First-principles data

| formula | symmetry | system | theory | remark | result | expt. |
|---|---|---|---|---|---|---|
| ordered W₀.₅Mo₀.₅Se₂ | Pmmn, #59 | -4.5% axial strain in the [001] direction | GFN1-xTB (tight binding) | - | volume 18.7 Å³ per atom | - |
| CrBO₃ | R3̄c, #167 | - | PBEsol | - | theoretical smallest direct gap 1.481 eV | - |
| HgAuAlO4 | R3m | - | PBEsol+D3(BJ) | - | density of states within about 0.2 eV of the Fermi level 0.309 states/eV per atom | - |
| cotunnite-type SrH₂ | Pnma, #62 | - | PBEsol | - | volume 14.3 Å³ per atom | volume 14.93 Å³/atom (293 K, diffraction) |
| CuZn2O3 | R3 | at 5 GPa | PBEsol | - | net moment 0.13 μB per atom | - |
| ZrTaSnSe₆ | P3m1, #156 | - | LDA | - | theoretical band gap 0.00 eV | - |
| alpha-GeTe | R3m | - | r2SCAN | - | lowest optical phonon at the zone centre (negative if imaginary) 105.5 cm⁻¹ | - |
| HfSnO₄ | P4̄m2, #115 | - | GW (G0W0 from PBE) | - | theoretical smallest direct gap 3.347 eV | - |
| InAl₂N₃ | P3m1, #156 | - | MACE-MPA-0 (machine-learned potential) | - | shear modulus (Hill average) 87.03 GPa; Young's modulus (Hill average) 224.3 GPa; elastic constant C11 317.3 GPa; elastic constant C12 112.0 GPa; elastic constant C13 89.83 GPa; elastic constant C33 375.8 GPa | - |
| CaTeO₄ | Cmcm, #63 | - | PBEsol | - | static permittivity 10.0 | - |
| HfZrSi4N8 | Pm | - | GFN1-xTB (tight binding) | doubtful | mean electron mass 5.65 electron masses | - |
| Zn₄HfSiO₈ | I4̄, #82 | - | r2SCAN | - | mean electron mass 0.36 electron masses | - |